Calculated properties

double perovskite Ca2InNbO6; DFT (PBE); static permittivity 33.3; vs expt.: Ca(In0.5Nb0.5)O3 (alloy, perovskite): static permittivity 30 (ceramic, microwave frequency)
NiNb2O6 in Pbcn; rVV10; calculated band gap 1.43 eV; vs expt.: band gap 2.2 eV (columbite-type orthorhombic)
orthorhombic MgIn2S4 in Imma; HSEsol; calculated least direct gap 2.04 eV
ThCr2Si2-type LaPd2As2; optB86b-vdW; lattice constant a 4.321 Å; lattice constant c 10.404 Å
aragonite-type BaCO3; DFT (PBE); lattice constant a 6.578 Å; lattice constant b 5.351 Å; lattice constant c 8.956 Å; vs expt.: a = 6.428, b = 5.316, c = 8.892 Å (diffraction, on the paper's own axes)
beta-Mo2N; r2SCAN meta-GGA; volume 11.9 Å³/atom; vs expt.: volume 11.76 Å³/atom (diffraction)
1T-TiTe2 in P-3m1, on the r2SCAN+rVV10 structure; HSE06 hybrid DFT; calculated band gap 0.00 eV; vs expt.: band gap 0 eV (metallic, no gap)
melilite-type Sr2CdGe2OS6; HSE06+D3; calculated band gap 3.73 eV; vs expt.: band gap 3.13 eV (powder, 295 K, diffuse reflectance)
hexagonal Sc2Al in P63/mmc; MACE-MPA-0 (a learned potential that was trained on PBE), at its own relaxed structure and not DFT's; energy of formation -0.35 eV/atom
Zr2InC MAX phase; HSE06 hybrid DFT; lattice constant a 3.349 Å; lattice constant c 15.029 Å; vs expt.: a = 3.34, c = 14.91 Å (MAX phase)
CdCl2-type MnCl2; r²SCAN+U+rVV10; spin moment of Mn 4.50 μB
delafossite CuAlO2 in R-3m; revPBE; energy of formation -1.91 eV/atom
3R-CuGaO2; vdW-DF2; lattice constant a 3.092 Å; lattice constant c 17.594 Å; vs expt.: a = 2.98 Å (delafossite)
rock-salt TiN in Fm-3m; DFT-LDA; volume 9.1 Å³/atom; vs expt.: volume 9.49 Å³/atom (diffraction)
Ca5(PO4)3F in P63/m; PBEsol, Reuss's bound at 300 K, on the crystal relaxed again in that; bulk modulus 84 GPa; vs expt.: bulk modulus 94 GPa (fluorapatite, mineral, ultrasonic)
monoclinic Ni3Sn4 in C2/m; HSE06 hybrid DFT; lattice constant a 12.233 Å; lattice constant b 3.970 Å; lattice constant c 5.235 Å; cell angle β 104.73 degrees; vs expt.: a = 12.214, b = 4.06, c = 5.219 Å (diffraction, on the paper's own axes)
CdI2-type MnI2; BEEF-vdW; energy of formation -0.57 eV/atom; vs expt.: formation enthalpy -58 kcal/mol (298 K)
tetragonal PdPb2 in I4/mcm; HSEsol; Debye temperature 160 K; vs expt.: Debye temperature 152 K (calorimetric, low-temperature specific heat)
inverse spinel NiFe2O4 in Imma; DFT (PBEsol); volume 9.9 Å³/atom
rhombohedral Sr3Cr2O8 in R-3m; r²SCANh; energy of formation -2.65 eV/atom
tetragonal Tl4PbTe3 in I4/mcm; r2SCAN meta-GGA; energy of formation -0.41 eV/atom
monoclinic CaCuP2O7 in P21/c; HSEsol; calculated least direct gap 4.22 eV
Cs2KMnF6 in Fm-3m; r2SCAN meta-GGA; volume 18.4 Å³/atom
α-ZrSi in Pnma; HSEsol; volume 17.2 Å³/atom; vs expt.: volume 17.41 Å³/atom (diffraction)
rhombohedral RbTbSe2 in R-3m; HSE06+D3; volume 29.2 Å³/atom; vs expt.: volume 30.37 Å³/atom (153 K, diffraction)
tetragonal OsAl2 in I4/mmm; LAK; lattice constant a 3.169 Å; lattice constant c 8.316 Å; vs expt.: a = 3.162, c = 8.302 Å (MoSi2 type)
SmAlO3 perovskite; PBE+D3 (remark: of the electrons alone, at long wavelengths); refractive index 2.09; birefringence 0.0425
cubic CeRh3 in Pm-3m; BEEF-vdW; energy of formation -0.63 eV/atom
B1 HoN, on the r2SCAN structure; DD-r²SCANH (remark: 4f levels left out); calculated band gap 0.92 eV; vs expt.: HoN (Fm-3m): smallest direct gap 1.48 eV (film, optical spectroscopy)
rhombohedral RbClO3 in R3m; r²SCAN+rVV10 (remark: the highest of several in any direction); LO phonon at Γ 1021 cm⁻¹
hexagonal perovskite Ba5Ta4O15; MS2; lattice constant a 5.783 Å; lattice constant c 11.827 Å; vs expt.: a = 5.79, c = 11.75 Å (Ba5Ta4O15 type)
Pd; B3LYP; lattice constant a 3.991 Å; vs expt.: a = 3.881 Å